Task: estimate the MS-PBEl result for SrPt3Ga2 [P6/mmm].
Answer: atomic volume 18.2 Å^3/atom

Task: estimate the DFT (PBEsol) result for Fe4Pd3Ni [C2/m, monoclinic].
Answer: atomic volume 12.7 Å^3/atom

Task: estimate the BEEF-vdW result for Sr4CaCdN2Bi2 [P4/mmm, tetragonal].
Answer: atomic volume 27.2 Å^3/atom

Task: estimate the r2SCAN meta-GGA result for Cs4CrSe2S2 [C2, monoclinic].
Answer: atomic volume 39.0 Å^3/atom

Task: estimate the SevenNet-0 (machine-learned potential) result for Zn2SnPbAs2Sb2 [C2, monoclinic] (remark: doubtful: it relaxed to a cell whose proportions differ from the given one's by over 8%).
Answer: atomic volume 30.3 Å^3/atom

Task: estimate the r2SCAN+D3(BJ) result for WMoSe2Te2 [C2/m, monoclinic].
Answer: atomic volume 22.9 Å^3/atom

Q: What does EAM (force field) give for Pd4AuCu [P4/mmm, tetragonal]?
A: The atomic volume is 14.7 Å^3/atom.

Q: What does N12 give for ordered Zr2Al0.25In0.75 [Imm2, orthorhombic]?
A: The atomic volume is 21.5 Å^3/atom.

Q: What does DFT (PBEsol) give for Cd8ZrTi3O16 [P2]?
A: The atomic volume is 13.3 Å^3/atom.

Q: What does r2SCAN meta-GGA give for Sn8Bi2AsP3 [Pm, monoclinic]?
A: The atomic volume is 26.2 Å^3/atom.

Task: estimate the PET-MAD-S 1.6 (machine-learned potential) result for ordered SnSe0.5Te0.5 [Pmc21, orthorhombic].
Answer: atomic volume 31.1 Å^3/atom

Task: estimate the HSEsol result for CdO [Fm-3m, cubic].
Answer: atomic volume 12.6 Å^3/atom
In experiments on it, the volume is 12.94 Å³/atom (diffraction).

Task: estimate the DFT (PBEsol) result for MgTl2SiTe4 [I-42m, tetragonal].
Answer: atomic volume 30.1 Å^3/atom

Q: What does PET-OMat-S (machine-learned potential) give for Mo3Ag [Cmmm]?
A: The atomic volume is 16.2 Å^3/atom.

Task: estimate the r2SCAN meta-GGA result for MgAl3Sc2Cd2 [Immm, orthorhombic].
Answer: atomic volume 19.3 Å^3/atom

Task: estimate the MS-B86bl result for Pt6In8Si [R-3, rhombohedral].
Answer: atomic volume 19.4 Å^3/atom